{"formula": "cubic V6In2N", "sg": "Fm-3m, no. 225", "xc": "r2SCAN-L", "mean atomic volume [Å3/atom]": 13.9}
{"formula": "trigonal Al2NP", "sg": "P3m1, no. 156", "case": "+1.6% biaxial strain in the (11-20) plane", "xc": "HSEsol", "mean atomic volume [Å3/atom]": 15.0}
{"formula": "cubic TiRh7", "sg": "Fm-3m, no. 225", "xc": "r²SCAN", "mean atomic volume [Å3/atom]": 13.8}
{"formula": "rhombohedral PtTe", "sg": "R-3m, no. 166", "xc": "HSE06+D3(BJ)", "mean atomic volume [Å3/atom]": 21.3, "measured": "volume 22.65 Å³/atom (diffraction)"}